Simulation summary

evGW0@r²SCAN predicts that orthorhombic ordered Si0.5Ge0.4Sn0.1 in No. 44 (at 2 GPa) has a theoretical band gap Eg of 0.6 eV.
DFT (r2SCAN) predicts that tetragonal Cr2N4NbW4Zr in No. 107 (-2.4% uniaxial strain along [001]) has a theoretical band gap Eg of 0.0 eV.
hybrid DFT (HSE06) predicts that RhPtCu2Al2 in Fmm2 has a theoretical band gap Eg of 0.0 eV.
HSE12s gives orthorhombic AgCd2GaS4 in No. 31 (-3.6% uniaxial strain along [001]) a theoretical band gap Eg of 2.5 eV. When unstrained AgCd2GaS4 (Pmn21) is measured, the band gap is 2.28 eV (single crystal, 297 K, optical absorption edge).
mBEEF gives orthorhombic In2Ir2MgNiZr3 in No. 38 a theoretical band gap Eg of 0.0 eV.
r²SCAN+rVV10 predicts that rhombohedral PbSb in No. 160 has a theoretical band gap Eg of 0.0 eV. When PbSb (phase not stated) is measured, the band gap is 0 eV (a metal, no gap).
DFT (r2SCAN) predicts that orthorhombic Al6Eu2MgZn in No. 21 (+3% biaxial strain in the (100) plane, other dimensions held) has a theoretical band gap Eg of 0.0 eV.
r²SCAN+rVV10 gives Ba2LaAcO4I2 in Amm2 a theoretical band gap Eg of 3.8 eV.
hybrid DFT (HSE06) gives LaInTeSe in Pm a theoretical band gap Eg of 0.5 eV.
hybrid DFT (HSE06) predicts that Ta3VNi2 in Fmm2 has a theoretical band gap Eg of 0.0 eV.
PBEsol+DMFT predicts that tetragonal CCrN2V2 in No. 139 (on the lattice of CrNb2CN2) has a theoretical band gap Eg of 0.0 eV.
DFT-PBEsol predicts that hexagonal GeTiZr in No. 189 (at 5 GPa) has a theoretical band gap Eg of 0.0 eV.